First-principles data

* RhBe₅ (F4̄3m): the RPA on formation and cohesion (on PBEsol's orbitals) RPA formation energy -0.38 eV/atom, atomisation energy per atom within the random phase approximation (RPA) 3.94 eV/atom
* K₂HfF₆ (P4/mnc): r2SCAN+rVV10 E_f -3.66 eV/atom
* Cs₂AsBrCl₄ (Cm): r2SCAN+rVV10 E_f -1.59 eV/atom
* BiOCl (P4/ncc): r²SCAN calculated E_g^dir 3.56 eV; vs expt.: BiOCl (P4/nmm): smallest direct gap 3.5 eV (298 K, optical absorption)
* KNaAlF₅ (P4/mmm): r2SCAN+rVV10 calculated energy band gap 7.17 eV
* U2N2S (P-3m1): r²SCAN density 10.49 g/cm^3, E_coh per atom 6.58 eV/atom, Fermi-level density of states 0.81 per eV per atom
* Ti₂WC₃ (R3̄m): r²SCAN mean atomic volume 10.1 Å³/atom
* Gd2Th5O13 (P1): r²SCAN magnetic moment per atom 0.00 μB per atom
* chalcostibite CuSbS2 (Pnma): r2SCAN+rVV10 mean atomic volume 20.5 Å³/atom; vs expt.: volume 20.70 Å³/atom (diffraction)
* Cs₂Ag₂F₁₃ (P1̄): r²SCAN mean atomic volume 17.6 Å³/atom
* Fe₇O₁₂ (Im3̄): r²SCAN E_f -1.45 eV/atom
* Li₂CrVO₄ (P2/m): r2SCAN+U calculated E_g^dir 1.47 eV
* Er2YO4I (Cmcm): GGA-PBE density 7.19 g/cm^3, energy above the convex hull of competing phases 31 meV atom⁻¹
* LiCrTcO₄ (Imm2): r2SCAN+U magnetic moment per atom 0.00 μB per atom
* CaBe2(BO3)2 (Fddd): r²SCAN density 2.73 g/cm^3, energy above the convex hull of competing phases 79 meV atom⁻¹, E_coh per atom 6.43 eV/atom
* H4POCl (Cm): r2SCAN+D4 mean atomic volume 13.2 Å³/atom
* RbNaHgCl₄ (Ama2): r2SCAN+rVV10 density 3.66 g/cm^3, E_coh per atom 2.74 eV/atom
* TlLuBi₂O₄I₂ (P4/mmm): r2SCAN+rVV10 magnetic moment per atom 0.00 μB per atom
* CsRu₂O₅F (I4₁md): r²SCAN calculated E_g^dir 0.41 eV
* ScMgFe₃Co (R3m): r²SCAN density 5.75 g/cm^3, E_coh per atom 4.15 eV/atom, Fermi-level density of states 0.912 per eV per atom
* L21 Ni₂TaAl: r²SCAN shear modulus 67 GPa, elastic modulus (E) 181 GPa
* La₅Si₃ (I4/mcm): r²SCAN E_f -0.67 eV/atom
* AgMgAlF₆ (Imma): HSE06 calculated energy band gap 4.95 eV
* Cs₂FeO(PO₄) (Cc), transition: Néel: r2SCAN+U fit to orders, mean field mean-field Néel temperature T_N from energy mapping 857 K
* CuPd₂Cl₆ (P2₁/c): r2SCAN+rVV10 mean atomic volume 21.8 Å³/atom
* GaRuO₄ (P2/c): r²SCAN max. atomic moment 1.41 μ_B, J_s 0.00 T, energy of the lowest non-ferromagnetic order relative to the ferromagnetic state -58 meV per magnetic atom
* MnV₄O₅ (Immm): r2SCAN+U mean atomic volume 10.3 Å³/atom
* witherite (BaCO₃): r²SCAN density 4.29 g/cm^3, energy above the convex hull of competing phases -391 meV atom⁻¹, E_coh per atom 6.09 eV/atom; vs expt.: density 4.3 g/cm³ (synthetic)
* Li2Ag5F12 (Pnnn): r²SCAN mean atomic volume 13.5 Å³/atom
* Au₂InAl₂ (P3̄m1): r²SCAN calculated energy band gap 0.00 eV
* CsAlF₄ (P4/mmm): r²SCAN density 4.36 g/cm^3, energy above the convex hull of competing phases 10 meV atom⁻¹, E_coh per atom 4.94 eV/atom
* Mg₇Zr₃As₄Se₆ (R3m): r2SCAN+rVV10 magnetic moment per atom 0.00 μB per atom